Crystal  Symmetry  System  Method  Result  experiment
dyscrasite (Ag3Sb)  Pmm2  uniaxially strained by +1.6% along [100]  r²SCAN  a-axis lattice constant 3.240 Å; b 4.680 Å; length of lattice vector c 5.208 Å; volumetric mass density 9.364 g cm⁻³; mean distance to the closest neighbouring atom 2.917 Å; shortest Sb–neighbor distance in the first coordination shell 2.955 Å  Ag3Sb (Pmm2): a = 3.008, b = 4.828, c = 5.214 Å (on the paper's own axes); unstrained Ag3Sb (dyscrasite, Pmm2): density = 9.74 g/cm³
monoclinic NaLa2VO6  C2/m  -  PBE+U  a-axis lattice constant 12.42 Å; b 5.679 Å; length of lattice vector c 8.658 Å; angle between the a and c axes of the conventional cell 104.6 °  -
orthorhombic ZrTa2NbN4  Cmmm  under an applied pressure of 4.5 GPa  r²SCAN  a-axis lattice constant 6.240 Å; b 8.844 Å; length of lattice vector c 3.144 Å; volumetric mass density 11.53 g cm⁻³; mean distance to the closest neighbouring atom 2.206 Å; shortest N–neighbor distance in the first coordination shell 2.197 Å  -
tetragonal AlInGa6As8  I-42m  -  DFT-LDA  a-axis lattice constant 5.665 Å; length of lattice vector c 22.69 Å; volumetric mass density 5.289 g cm⁻³; mean distance to the closest neighbouring atom 2.445 Å; shortest Al–neighbor distance in the first coordination shell 2.435 Å; distance from aluminum to the furthest atom in its first coordination sphere 2.435 Å  -